Compound  Symmetry  Case  Functional  Remark  Cell volume per atom [Å³ per atom]  lab value
cubic perovskite BaMoO3  Pm-3m  -  DFT (r2SCAN)  -  13.2  -
rhombohedral rubidium germanium triiodide  R3m  -1.5% biaxial strain parallel to (10$\bar{1}$0)  PET-MAD-S 1.6 (machine-learned potential)  -  43.1  unstrained RbGeI3 (Pm-3m): volume = 43.07 Å³/atom (diffraction)
trigonal GaInPSb  P3m1  -  PBE+D3(BJ)  -  27.6  -
Ca4Co5AsP4  Cmcm  -  DFT-PBE  -  16.6  -
trigonal Ag$_{5}$AsInO$_{6}$  P312  +1% biaxial strain parallel to (0001)  DFT-PBEsol  -  13.3  -
cubic palladium ditelluride  Pa$\bar{3}$  -  DFT-PBEsol  -  23.7  PdTe2 (P-3m1): volume = 23.90 Å³/atom (113 K, diffraction)
NbTiMoN3  Amm2  -  DFT (r2SCAN)  -  10.2  -
RuNiSi4  R-3m  -  DFT-PBEsol  -  14.0  -
trigonal S$_{3}$SeW$_{2}$  P3m1  -  rev-vdW-DF2  -  18.6  -
tetragonal Hf$_{2}$O$_{8}$ScTa  I$\bar{4}$  -  DFT (r2SCAN)  -  10.9  -
PtMn  P4/mmm  +3% uniaxial strain along [001]  PET-OMat-S (machine-learned potential)  doubtful: it relaxed to a cell whose proportions differ from the given one's by over 8%  15.1  unstrained PtMn (P4/mmm): volume = 13.79 Å³/atom (diffraction)
AlInGa6Sb6As2  Imm2  -0.8% uniaxial strain along [010]  PET-OMat-S+D3(BJ) (machine-learned potential)  -  28.1  -
PdSe  P42/m  -1% uniaxial strain along [100]  MACE-MPA-0 (machine-learned potential)  -  20.9  unstrained PdSe (P42/mbc): volume = 19.50 Å³/atom (153 K, diffraction)
Sb2Se3  C2/m  -  PET-OMAD-S+D3(BJ) (machine-learned potential)  -  24.3  Sb2Se3 (Pnma): volume = 27.09 Å³/atom (diffraction)
rock-salt ZnTe  Fm-3m  -  DFT-PBEsol  -  22.7  ZnTe (F-43m): volume = 28.22 Å³/atom (diffraction)
tetragonal Co$_{3}$Cu$_{3}$FeMo  P$\bar{4}$m2  -  DFT-PBEsol  -  11.3  -
CoNiSi4  C2/m  -  SevenNet-l3i5 (machine-learned potential)  -  13.0  -
monoclinic dialuminum trisulfide  Cc  -  PBE+D3(BJ)  -  20.7  -
B-divanadium pentoxide  C2/c  -  MACE-MPA-0 (machine-learned potential)  -  10.9  V2O5 (Pmmn): volume = 12.65 Å³/atom (diffraction)
tetragonal HfS$_{4}$Sn  P$\bar{4}$m2  -  DFT-PBEsol  -  20.8  -
NbZrV2Si4  Pmm2  -  PET-OMat-S (machine-learned potential)  -  15.3  -
orthorhombic Fe$_{3}$Mn$_{2}$  Fmmm  +2.4% axial strain in the [010] direction  PET-OMat-S (machine-learned potential)  -  11.4  -
cubic perovskite calcium zirconium trioxide  -  -  DFT-PBEsol  -  13.8  volume = 12.99 Å³/atom (diffraction)
cubic Hf$_{2}$N$_{4}$Si  Fd$\bar{3}$m  -  MACE-MPA-0 (machine-learned potential)  -  11.5  -